DFT results

## Cs2PdTe2 (Pbam, no. 55)
hybrid DFT (HSE06) results
theoretical widest band gap in the vicinity of the Fermi level: 1.689 eV
theoretical highest occupied to lowest unoccupied eigenvalue gap: 1.689 eV

## CaSnF6 (001) surface (Fm-3m, no. 225), 12.7-Å-thick slab
WC results
ionization potential: 8.9 eV

## Ti7FeCo5 (Cm)
SevenNet-0 (machine-learned potential) results
aggregate shear-wave velocity V_S: 1.968 km s⁻¹
Debye characteristic temperature from elastic data: 279.4 K

## fergusonite yttrium orthotantalate (C2/c, no. 15), substitutional Bi on the Ta site (BiTa), site fraction 1/4
DFT (r2SCAN) results
theoretical widest band gap in the vicinity of the Fermi level: 2.566 eV
theoretical highest occupied to lowest unoccupied eigenvalue gap: 2.566 eV
experiment: undoped YTaO4 (C2/c): optical gap 5.0 eV (single crystal, absorption edge from Tauc plots of polarized transmittance)